DFT results

We ran GFN1-xTB (tight binding) on ordered WS$_{1.25}$Se$_{0.75}$ (space group Cm, monoclinic) (Cm order with 35% unlike pairs) and found that its volume is 17.7 Å³/atom.

When ordered CoP$_{0.5}$As$_{0.5}$ (space group Pmc2$_{1}$, orthorhombic) (-3.6% biaxial strain in the (001) plane, other dimensions held) is calculated with PBE, the density of states within about 0.2 eV of the Fermi level is 0.447 states/eV per atom.

We ran MACE-MPA-0 (machine-learned potential) on RuTiCa$_{2}$O$_{6}$ (space group Pmm2, orthorhombic) and found that its lowest optical phonon at the zone centre (negative if imaginary) is 38.95 cm⁻¹.

We ran HSE06@PBE on B1 LiCl and found that its calculated smallest direct gap is 7.763 eV. In the lab, it shows a band gap of 9.4 eV (rock salt, mostly low-temperature values).

When PdTiGe (space group P4/nmm, tetragonal) is calculated with rev-vdW-DF2, the density of states within about 0.2 eV of the Fermi level is 0.822 states/eV per atom.

When InY$_{2}$N$_{3}$ (space group P-3m1, trigonal) is calculated with PBEsol (remark: doubtful), the hole mass (harmonic mean over directions) is 0.560 m_e.

When cubic TiBaO$_{3}$ (+0.8% biaxial strain in the (001) plane) is calculated with r²SCAN, the volume is 12.9 Å³/atom. As measured, unstrained TiBaO3 (Pm-3m) has a volume of 12.89 Å³/atom (diffraction).

When TiAl$_{2}$PbO$_{6}$ (space group I-42m, tetragonal) (at 20 GPa) is calculated with AM05, the hole mass (harmonic mean over directions) is 0.725 m_e.